DFT results

We ran r²SCANh on cubic ordered In$_{0.25}$Al$_{0.75}$P (P$\bar{4}$3m) and found that its formation energy from the elements is -0.67 eV/atom. We ran r2SCAN on the (0 0 1) orthorhombic Ru$_5$Si$_4$ surface (Pnma) and found that its WF is 4.59 eV. We ran r2SCAN on rhombohedral ScAlO$_3$ (scandium orthoaluminate) (R$\bar{3}$) and found that its modulus of rigidity is 106 GPa and its Young's modulus (Y) is 274 GPa. In the lab, ScAlO3 (perovskite, Pnma) shows a shear modulus of 140 GPa (isotropic aggregate). When orthorhombic Ca$_2$CdO$_3$ (Fddd) is calculated with r2SCAN, the modulus of rigidity is 67 GPa and the Young's modulus (Y) is 171 GPa. We ran r2SCAN on a C interstitial in tetragonal Mg$_{10}$Ni$_3$Pt$_{27}$ (I4/m) and found that its single-atom carbon binding energy in the host is 1.22 eV, its effective volume of one added carbon atom is 1.6 Å3 and its Δμ$_{tot}$ of the cell upon incorporation of a single C atom is -5.22 μB. We ran r2SCAN on tetragonal Ti$_2$CuAl$_5$ (P4/mmm) and found that its density ρ is 4.08 g cm⁻³, its energy relative to competing phases is -15 meV/atom, its cohesive energy per atom is 4.34 eV/atom and its DOS at E$_F$ is 0.33 per eV per atom. We ran r²SCAN+rVV10 on the (10$\bar{1}$0) hexagonal ordered GeTe$_{0.5}$Se$_{0.5}$ surface (P6$_3$mc) and found that its surface formation energy is 0.40 J/m2. When monoclinic La$_2$BC (C2/m) is calculated with PBEsol, the incompressibility is 37 GPa. We ran r2SCAN on the (11$\bar{2}$0) D019 Fe$_3$Sn surface (P6$_3$/mmc) and found that its surface formation energy is 1.44 J/m2. We ran r²SCANh on monoclinic Zn$_{16}$Sn$_{16}$BiAs$_8$P$_{23}$ (P2) and found that its magnetic moment is 0.00 μB/atom. When rhombohedral Na$_2$ScInS$_4$ (R$\bar{3}$m) is calculated with HSE06, the calculated smallest direct gap is 3.18 eV and the calculated electronic band gap E$_g$ with SOC included is 2.83 eV. We ran r2SCAN on trigonal Li$_3$Nb$_4$O$_8$ (P$\bar{3}$m1) and found that its average volume per atom is 10.2 Å^3/atom. We ran a Pourbaix diagram (r²SCAN, with tabulated energies of ions and oxides) on orthorhombic WNiB (Pnma) (pH: 7) and found that its energy above the Pourbaix hull at pH = 7 and E = 0 V is 0.91 eV/atom, its fraction of atoms, not counting oxygen and hydrogen, that pass into solution or the gas phase at pH 7 and a potential of 0 V is 67 % and its Pilling–Bedworth ratio for the O-containing solids formed at pH 7 and 0 V is 0.0. When trigonal yttrium oxide sulfide is calculated with r2SCAN, the density ρ is 4.88 g cm⁻³, the energy relative to competing phases is -103 meV/atom and the cohesive energy per atom is 6.88 eV/atom. In experiments on it, the density is 4.9 g/cm³ (hexagonal). When Mg4Ta6Mo6In2C9 (C2/m) is calculated with r2SCAN, the magnetic moment is 0.00 μB/atom. We ran r²SCAN+rVV10 on orthorhombic BiGaS$_3$ (Pcca) and found that its average volume per atom is 24.3 Å^3/atom.